Computed values

orthorhombic silica (SiO$_2$) (Ama2); WC; volume 15 Å³ per atom [lab value: SiO2 (P3121): volume = 12.62 Å³/atom (diffraction)]
monoclinic CSn$_2$N$_4$ (Pm); PET-MAD-S 1.6 (machine-learned potential); energy of formation 0.7 eV per atom
orthorhombic tungsten trioxide (WO$_3$) (Cmcm); HSE06@PBE; calculated band gap 3.1 eV [lab value: WO3 (P21/c): band gap = 2.7 eV]
trigonal potassium dichloroargentate (KAgCl$_2$) (P-3m1), on the lattice of RbAgCl2; HSE06@PBE; calculated smallest direct gap 4.112 eV
NaI (Fm-3m); GGA-PBEsol; bulk modulus 17 GPa [lab value: bulk modulus = 14.86 GPa (rock salt, single crystal, 295 K, isothermal, converted from adiabatic, ultrasonic pulse)]
coccinite (mercuric iodide), -1.2% biaxial strain in the (001) plane; PBEsol0; calculated band gap 2.6 eV [lab value: unstrained HgI2 (tetragonal, P42/nmc): band gap = 2.13 eV (300 K, direct)]
LiAg3Ir2O6 (C2/m), -1% uniaxial strain along [010]; GGA-PBE; volume 13 Å³ per atom [lab value: unstrained LiAg3Ir2O6 (C2/m): volume = 12.60 Å³/atom (298 K, diffraction)]
zinc-blende aluminum nitride, -0.75% uniaxial strain along [111]; GGA-PBE; energy relative to the unstrained cell 0.795 meV/atom; uniaxial stress, positive in tension -3.107 GPa
rhombohedral CoCu$_2$Al (R3m); MACE-MPA-0 (machine-learned potential) (remark: without LO-TO splitting); top optical phonon 289 cm⁻¹
KLuHf2Se6 (Amm2); PET-OMat-S (machine-learned potential); energy of formation -1.2 eV per atom
monoclinic GeSi$_3$O$_8$ (C2), -1.6% biaxial strain in the (001) plane; rigid-ion Morse (force field); volume 14 Å³ per atom
monoclinic tantalum pentoxide (Ta$_2$O$_5$) (C2/m), started as C2; GGA-PBEsol; energy of formation -2.8 eV per atom [lab value: Ta2O5 (β): formation enthalpy = -489 kcal/mol (powder, 298.15 K, combustion bomb calorimetry)]
tetragonal AuLi$_2$AsS$_4$ (P-42m); GGA-PBEsol; energy of formation -0.5 eV per atom
tetragonal yttrium nickel borocarbide (YNi$_2$B$_2$C) (I4/mmm); GGA-PBE; lattice constant a 3.545 Å; lattice constant c 10.40 Å; density 6.095 g/cm³; mean distance to the nearest neighbour 1.862 Å [lab value: a = 3.529, c = 10.538 Å (300 K)]
tetragonal Co$_2$Cu (I4/mmm); GGA-PBE; lattice constant a 2.547 Å; lattice constant c 10.44 Å; density 8.896 g/cm³; mean distance to the nearest neighbour 2.448 Å
wurtzite CdSe (P63mc), -3% uniaxial strain along [0001]; optB88-vdW; volume 29 Å³ per atom [lab value: unstrained CdSe (P63mc): volume = 28.05 Å³/atom (diffraction)]
Sc6Lu2CN (Fm-3m); PET-OMat-S (machine-learned potential); lowest optical phonon at the zone centre (negative if imaginary) 58.23 cm⁻¹
silicon-XII; SCAN; calculated band gap 0.0 eV [lab value: Si (adamantine, Fd-3m): band gap = 1.12 eV (300 K)]
tetragonal Ga$_5$P$_2$As$_2$Sb (I-4m2), +1.2% biaxial strain in the (001) plane; GGA-PBEsol; strain normal to the (001) plane -1.107 %
tetragonal Cr$_4$SeTe$_3$ (P4mm); LAK (remark: not the ground state; doubtful: it includes the strain energy of another functional's geometry); energy of formation 0.3 eV per atom
trigonal In$_4$Se$_3$S (P3m1); r2SCAN+D4 (remark: doubtful: it includes the strain energy of another functional's geometry); energy of formation -0.7 eV per atom
orthorhombic Mo$_2$S$_3$Se (Imm2); PET-OMat-S+D3(BJ) (machine-learned potential); volume 18 Å³ per atom
beta-potassium bismuth sulfide; GGA-PBE; bulk modulus 38 GPa
rhombohedral In$_3$ScO$_6$ (R-3), R-3 order with 12% unlike pairs; MACE-MPA-0 (machine-learned potential); energy relative to the R3 order -7.303 meV/atom
γ-indium monoselenide (R3m), +1% biaxial strain in the (0001) plane, other dimensions held; PBE+D3(BJ); lowest optical phonon at the zone centre (negative if imaginary) 39.16 cm⁻¹
orthorhombic Ni$_2$CuIn (Amm2); GGA-PBE; density of states within about 0.2 eV of the Fermi level 0.463 states/eV per atom
monoclinic PtAgCu$_4$ (Pm), -0.5% biaxial strain in the (001) plane; EAM (force field); volume 13 Å³ per atom
Ag2S (Pn-3m); GGA-PBEsol; hole mass (harmonic mean over directions) 0.540 m_e [lab value: Ag2S (β): hole mass = 0.23 m_e]
orthorhombic Zr$_3$Co$_2$Si$_7$ (Cmmm); GGA-PBE; energy of formation -0.6 eV per atom
wurtzite indium nitride; SCAN; volume 16 Å³ per atom [lab value: volume = 15.39 Å³/atom (diffraction)]
Fe2CoNiB4 (Pm); DFT-LDA; density of states within about 0.2 eV of the Fermi level 0.563 states/eV per atom; spin polarisation near the Fermi level -51.87 %; largest spin moment on one atom 0.519 μB
half-Heusler titanium cobalt antimonide (F-43m), -1.2% uniaxial strain along [110]; PBE0; calculated smallest direct gap 3.182 eV